DFT results

NaLiMgGe (F-43m) was studied in r2SCAN+rVV10, where its cell volume per atom equals 18.3 Å³/atom. NiGaAlO4 (Imma) was studied in r2SCAN meta-GGA, where its maximum atomic magnetic moment μ_max equals 1.63 μB, its magnetization equals 0.00 T and its ferromagnetic stabilization energy relative to the lowest competing magnetic order equals -12 meV per magnetic atom. Br1 Fe1 O1 (Pmmn) was studied in r2SCAN+U, where its density equals 4.47 g/cc and its energy relative to competing phases equals 11 meV/atom. Within rev-vdW-DF2, ThSbSe (P4/nmm) is found to have a density of 9.02 g/cc, an energy relative to competing phases of 10 meV/atom and a density of states at the Fermi level of 0.51 per eV per atom. scandium gallium sulfide (Sc4GaS3) (C2/m) was studied in phonons alone in r2SCAN, at 300 K, where its electron λ_mfp (300 K, r2SCAN) equals 6.4 nm. Within r2SCAN meta-GGA, Y2RhSi2 (C2/m) is found to have a maximum atomic magnetic moment μ_max of 0.17 μB, a magnetization of 0.07 T and an abs(P(EF)) of 29 %. rutile GeO2 (temperature: 300) was studied in r2SCAN meta-GGA, where its lattice thermal conductivity along the c axis at 300 K (BTE, r2SCAN) equals 62.24 W m-1 K-1 and its relative increase in r²SCAN κ_lat at T = 300 K on removing phonon-isotope scattering equals 5.52 %. Experimentally, GeO2 (P42/mnm) has a thermal conductivity of 52.9 W/(m K) (film, 1100 nm, along c, 300 K, time-domain thermoreflectance). Within r2SCAN+rVV10, with independent particles, gallium tin antimonide (GaSnSb) (I4mm) (gap: HSE06, wavelength: 193, period: 100, width: 30, height: 150) is found to have a Re(ñ) of the film at 193 nm of 0.43 and a film extinction coefficient at 193 nm of 2.24.